Calculated properties

| formula | space group | system | theory | remark | result | expt. |
|---|---|---|---|---|---|---|
| quartz (SiO2) | P3221 | (0001) in-plane biaxial strain of -1% | PET-MAD-S 1.6 (machine-learned potential) | - | lowest zone-center optical phonon frequency (negative if imaginary) 129.5 cm⁻¹ | - |
| rhombohedral BiFeO3 | R3c | (0001) in-plane biaxial strain of +2% | PBEsol | - | maximum site-projected spin moment 3.650 μB | unstrained BiFeO3 (perovskite, R3c): ordered moment = 3.7 μB (for Fe, neutron diffraction) |
| SnBiSbS4 | R3m | - | LDA | - | C33 59.40 GPa; C44 38.80 GPa; VRH Poisson's ratio 0.237 | - |
| potassium iron oxide (K14Fe2O9) | P1 | - | PBE+U | - | magnetization M 0.00 Bohr magnetons per atom | - |
| Ti2HfCN2 | P3m1 | - | PET-OMAD-S (machine-learned potential) | - | lowest zone-center optical phonon frequency (negative if imaginary) 92.20 cm⁻¹ | - |
| tausonite (SrTiO3) | - | relaxed from Pm-3m | r2SCAN | - | calculated minimum vertical band gap 2.714 eV | smallest direct gap = 3.75 eV (cubic perovskite) |
| ScPb2NbO6 | P4/mmm | - | PBEsol | doubtful | effective mass of electrons 0.43 m_e | - |
| TaW2SnSe3S5 | P3m1 | +2.4% biaxial strain in the (0001) plane | r2SCAN+rVV10 | doubtful: the result may owe much to the strain of another method's geometry | electronic DOS in a window of about ±0.4 eV centered on the Fermi energy 0.284 states/eV per atom | - |
| βII-Li3VO4 | - | - | PBEsol | - | mean atomic volume 10.5 Å^3/atom | volume = 10.65 Å³/atom (diffraction) |
| hafnium zirconium selenide (HfZrSe4) | - | 2D sheet, in-plane εxx = εyy = +1.6% | HSE06@PBE | - | calculated band gap Eg 1.47 eV | - |
| L12 Ni3Al | - | pressure: 16 GPa | PBEsol | - | electronic DOS in a window of about ±0.2 eV centered on the Fermi energy 0.888 states/eV per atom; average vF 2.433 10⁵ m/s; near-EF spin polarization -30.90 %; maximum site-projected spin moment 0.214 μB; direction-averaged Drude plasma frequency 4.596 eV; ρ × λ (directional average) 8.511 10⁻¹⁶ Ω m² | Ni3Al (cubic Cu3Au type (L1_2), Pm-3m) at ambient pressure: ordered moment = 0.075 μB (for Ni, magnetisation) |
| intermetallic Cu3Sn | P63/mmc | +3% strain along [1-100], no Poisson relaxation | r2SCAN | - | mean distance to the closest neighbouring atom 2.624 Å; minimum distance from Sn to its nearest neighbors 2.740 Å; maximum distance from Sn to its first-shell neighbors 2.833 Å | - |
| TaSbO5 | Cmmm | - | PET-OMAD-S (machine-learned potential) | - | mean atomic volume 18.6 Å^3/atom | - |
| intermetallic RhCu2Al3 | Fmm2 | - | PBEsol | - | electronic DOS in a window of about ±0.2 eV centered on the Fermi energy 0.381 states/eV per atom | - |
| GeSiO4 | P321 | (0001) in-plane biaxial strain of -2.4% | r2SCAN | - | out-of-plane strain normal to (0001) 0.751 % | - |
| gold gallium selenide (AuGaSe2) | I-42m | - | PBE | - | theoretical density 5.230 g/cc; mean distance to the closest neighbouring atom 2.561 Å; unit-cell edge length a 7.258 Å; unit-cell parameter c 10.24 Å; mean radius of the first coordination shell around the gold site 3.254 Å | - |
| HfNbCN | P4/mmm | - | PBE | - | C13 125.1 GPa; C33 556.0 GPa; C44 144.5 GPa | - |
| Sn4S3Se5 | Cm | +2% biaxial strain in the (100) plane, other dimensions held | PBEsol+D3(BJ) | - | calculated minimum vertical band gap 0.577 eV | - |
| 15R-SiC | - | sheared by +1.5% between the [0001] and [11-20] axes | PBEsol | doubtful | effective mass of electrons 0.35 m_e | unstrained SiC (15R, R3m): electron mass = 1 m_e |
| zirconium tantalum molybdenum silicide (ZrTaMoSi6) | P2 | - | PBE | - | mean atomic volume 14.9 Å^3/atom | - |
| MnMoCS | P-6m2 | - | MACE-MPA-0 (machine-learned potential) | - | mean atomic volume 12.1 Å^3/atom | - |
| zinc tin oxide (ZnSnO2) | - | 2D sheet | PBEsol | - | calculated band gap Eg 2.47 eV | - |
| Cd4S3Se | R3m | - | Stillinger-Weber (force field) | - | mean atomic volume 25.5 Å^3/atom | - |
| magnesium manganese telluride (MgMnTe2) | Cm | [001] axis strained uniaxially by +2.25% | SevenNet-l3i5 (machine-learned potential) | - | mean atomic volume 33.8 Å^3/atom | - |
| barium iron tantalum oxide (Ba2FeTaO6) | P4/mmm | - | PET-OMat-S (machine-learned potential) | - | lowest zone-center optical phonon frequency (negative if imaginary) 57.33 cm⁻¹ | - |
| cadmium silver antimonide (CdAg4Sb2) | R-3m | - | PBE | - | theoretical density 8.395 g/cc; mean distance to the closest neighbouring atom 2.930 Å; unit-cell edge length a 4.719 Å; unit-cell parameter c 24.23 Å; mean distance d_avg of the 14 nearest atoms from the Cd site 3.472 Å | - |
| molybdenum boride (MoB2) | P63/mmc | - | PBE | - | theoretical density 7.091 g/cc; mean distance to the closest neighbouring atom 1.938 Å; unit-cell edge length a 3.018 Å; unit-cell parameter c 13.96 Å; mean distance d_avg of the 10 nearest atoms from the Mo site 2.343 Å | MoB2 (hexagonal, P6/mmm): density = 7.99 g/cm³ (theoretical density) |
| beta-Si3N4 | - | +1.5% equibiaxial strain in (0001), other strain components zero | HSE06@PBE | - | calculated band gap Eg 5.78 eV | unstrained Si3N4 (amorphous): band gap = 4.8 eV (photoelectron spectroscopy) |
| Ge5Si | P3m1 | +2.25% equibiaxial strain in (11-20), other strain components zero | PBE | without LO-TO splitting | highest Γ-point phonon frequency 361 cm⁻¹ | - |
| Li6NbAsO8 | P2 | +3% strain along [010], no Poisson relaxation | PBEsol | doubtful | hole effective mass mh* harmonically averaged over directions 1.913 m_e | - |
| lead hafnium niobium oxide (Pb2HfNbO6) | P4mm | - | vdW-DF-cx | doubtful: it includes the strain energy of another functional's geometry | E_form -2.54 eV per atom | - |
| Sb2Ge3O9 | - | 2D sheet, +1% in-plane uniaxial strain perpendicular to the shortest lattice vector | LAK | - | EA 1.85 eV | - |